DFT results

cubic ZrO2 [Fm-3m]; vdW-DF2 (remark: without LO-TO splitting); top zone-centre optical mode: 536 1/cm [experiment: ZrO2 (monoclinic, P21/c): highest zone-centre phonon = 753 cm⁻¹ (powder, Raman spectroscopy)]
ilmenite-type MnTiO3; r2SCAN+rVV10 (remark: without LO-TO splitting); top zone-centre optical mode: 670 1/cm [experiment: highest zone-centre phonon = 684 cm⁻¹ (ilmenite, ceramic, 300 K, Raman spectroscopy)]
wurtzite CdSe; LDA (remark: without LO-TO splitting); top zone-centre optical mode: 192 1/cm
bromargyrite (AgBr); LDA (remark: without LO-TO splitting); top zone-centre optical mode: 96 1/cm [experiment: highest zone-centre phonon = 79 cm⁻¹ (290 K, far-infrared reflection)]
orthorhombic PdSe2; OFR2 (remark: without LO-TO splitting); top zone-centre optical mode: 260 1/cm [experiment: highest zone-centre phonon = 271.5 cm⁻¹ (orthorhombic puckered pentagonal layered, 300 K, Raman)]
B1 BaSe; r2SCAN-L (remark: without LO-TO splitting); top zone-centre optical mode: 107 1/cm [experiment: highest zone-centre phonon = 100 cm⁻¹ (infrared reflection TO mode)]
villiaumite (NaF); PBE (remark: without LO-TO splitting); top zone-centre optical mode: 224 1/cm [experiment: highest zone-centre phonon = 250.5 cm⁻¹]
monoclinic Cu2SnS3; PBEsol (remark: without LO-TO splitting); top zone-centre optical mode: 347 1/cm
CdCl2 [R-3m]; r2SCAN (remark: without LO-TO splitting); top zone-centre optical mode: 223 1/cm
stibnite Sb2S3; r2SCAN (remark: without LO-TO splitting); top zone-centre optical mode: 347 1/cm
Rb2ZrF6 [P-3m1]; optB88-vdW (remark: without LO-TO splitting); top zone-centre optical mode: 564 1/cm
CdI2-type ZrSe2; MS2 (remark: without LO-TO splitting); top zone-centre optical mode: 251 1/cm